Calculated properties

[r2SCAN meta-GGA] YFeSi2 [P21/m]: calculated bandgap = 0.0 eV
[GW (G0W0@r2SCAN)] ordered Mg0.75Zn0.25S [I-42m], start: r²SCAN: calculated bandgap = 5.0 eV
[HSE06 hybrid DFT] BaGe7P12 [R-3]: calculated bandgap = 1.6 eV; vs measured: band gap 1.6 eV (powder, diffuse reflectance)
[G0W0 with spin-orbit coupling] hexagonal Y2O2S [P-3m1]: calculated bandgap = 4.9 eV; vs measured: band gap 4.7 eV
[r2SCAN+rVV10] Hf4BN3 [R-3m]: calculated bandgap = 0.0 eV
[HSE06 hybrid DFT] Sr16Y8Ta7VO48 [I4/m]: calculated bandgap = 3.6 eV
[HSE06 hybrid DFT] LiU3O8 [P-6]: calculated bandgap = 3.5 eV
[r2SCAN meta-GGA] Sr2CdWO6 [P21/c]: calculated bandgap = 3.7 eV
[r2SCAN+rVV10] Y5GeTe5 [C2/m]: calculated bandgap = 0.0 eV
[r2SCAN+rVV10] Zr9Co7In14 [Fm-3m]: calculated bandgap = 0.0 eV
[G0W0 with spin-orbit coupling] Zn3BeTe4 [I-42m]: calculated bandgap = 2.8 eV
[HSE06 hybrid DFT] C4H4I2 [P-1]: calculated bandgap = 3.5 eV
[G0W0 with spin-orbit coupling] AgIn2AlAs2Te2 [P-4m2]: calculated bandgap = 0.8 eV
[HSE06 hybrid DFT] tetragonal copper(I) sulfide: calculated bandgap = 1.5 eV; vs measured: Cu2S (phase not stated): band gap 1.2 eV (0 K)
[DD-RSH-CAM with spin-orbit coupling] Cd2TeSe [I-42d]: calculated bandgap = 1.7 eV
[HSE06 hybrid DFT] MgZnSi2P4 [I-4]: calculated bandgap = 2.0 eV
[HSE06 hybrid DFT] NdFeO3 (neodymium orthoferrite) [Pnma] (remark: 4f levels left out): calculated bandgap = 3.6 eV; vs measured: optical gap 2.06 eV (orthorhombic)
[HSE06 hybrid DFT] Ag2Al2Te3S [C2]: calculated bandgap = 2.2 eV
[HSE06 hybrid DFT] Al2Si2O7 [C2/c]: calculated bandgap = 7.3 eV
[HSE06 hybrid DFT] ordered MoTe1.5Se0.5 [P3m1]: calculated bandgap = 1.0 eV
[HSE06 hybrid DFT] W2N3 [P63/mmc]: calculated bandgap = 0.0 eV
[HSE06 hybrid DFT] LiAg3Pt2O6 [C2/m]: calculated bandgap = 2.3 eV
[HSE06 hybrid DFT] Ag24Mg7InF48 [P-1]: calculated bandgap = 0.0 eV
[r2SCAN+rVV10] Ca35ZrN12Te18 [P1]: calculated bandgap = 0.5 eV